{"formula": "monoclinic Si3GeO8", "sg": "C2", "xc": "DFT (PBEsol)", "volume [Å³/atom]": 14.5}
{"formula": "monoclinic B4C", "sg": "Cm", "xc": "DFT (PBEsol)", "volume [Å³/atom]": 7.2}
{"formula": "AlGa3P3As", "sg": "Amm2", "xc": "DFT (PBEsol)", "volume [Å³/atom]": 20.8}
{"formula": "monoclinic MoSSe", "sg": "Pm", "xc": "PET-MAD-S 1.6+D3(BJ) (machine-learned potential)", "volume [Å³/atom]": 19.3}
{"formula": "monoclinic Tl3AlGa2Se5Te", "sg": "Cm", "xc": "r2SCAN+D3(BJ)", "volume [Å³/atom]": 28.6}
{"formula": "tetragonal GeSi2N4", "sg": "I-42d", "xc": "DFT (PBE)", "volume [Å³/atom]": 10.4}
{"formula": "orthorhombic tridymite (SiO2)", "sg": "C2221", "lab value": "volume 15.08 Å³/atom (diffraction)", "xc": "WC", "volume [Å³/atom]": 13.7}
{"formula": "CdZnSnO4", "sg": "Imma", "xc": "DFT-LDA", "volume [Å³/atom]": 12.4}
{"formula": "orthorhombic LiBC5", "sg": "Amm2", "xc": "PET-OMAD-S (machine-learned potential)", "volume [Å³/atom]": 9.0}
{"formula": "InGaAsN", "sg": "Pmm2", "xc": "DFT (PBEsol)", "volume [Å³/atom]": 18.6}
{"formula": "trigonal InAl2As3", "sg": "P3m1", "xc": "DFT (PBE)", "volume [Å³/atom]": 25.4}
{"formula": "monoclinic ZrCl4", "sg": "P2/c", "lab value": "volume 27.82 Å³/atom (diffraction)", "xc": "PBE+D3(BJ)", "remark": "doubtful", "volume [Å³/atom]": 27.6}
{"formula": "monoclinic Ge2Sb2Te5", "sg": "Cm", "xc": "DFT (PBEsol)", "volume [Å³/atom]": 29.9}
{"formula": "rhombohedral MgZn4S5", "sg": "R3m", "xc": "DFT (r2SCAN)", "volume [Å³/atom]": 20.2}
{"formula": "Ge2S3Se", "sg": "P1", "xc": "DFT (PBEsol)", "volume [Å³/atom]": 24.4}
{"formula": "trigonal Ga3P2Sb", "sg": "P3m1", "xc": "PET-OMAD-S (machine-learned potential)", "volume [Å³/atom]": 22.7}
{"formula": "orthorhombic Ca3Au", "sg": "Pnma", "lab value": "volume 33.03 Å³/atom (diffraction)", "xc": "PET-OMat-S (machine-learned potential)", "volume [Å³/atom]": 33.0}
{"formula": "orthorhombic Ta2NbSi6", "sg": "C222", "xc": "DFT (r2SCAN)", "volume [Å³/atom]": 14.5}
{"formula": "orthorhombic HfMoSi", "sg": "Pnma", "xc": "PET-OMat-S (machine-learned potential)", "volume [Å³/atom]": 16.6}
{"formula": "monoclinic Y4TaSbNb2O16", "sg": "C2", "xc": "SevenNet-0 (machine-learned potential)", "volume [Å³/atom]": 12.7}
{"formula": "rhombohedral LiScNCl", "sg": "R3m", "xc": "DFT (PBEsol)", "volume [Å³/atom]": 13.8}
{"formula": "orthorhombic SnPbSi4Ge6", "sg": "C222", "xc": "PET-OMAD-S (machine-learned potential)", "volume [Å³/atom]": 23.9}
{"formula": "ZnCdSn2O6", "sg": "R3", "xc": "MACE-MPA-0 (machine-learned potential)", "volume [Å³/atom]": 12.7}
{"formula": "orthorhombic SrCuO2", "xc": "MACE-MPA-0 (machine-learned potential)", "volume [Å³/atom]": 14.7}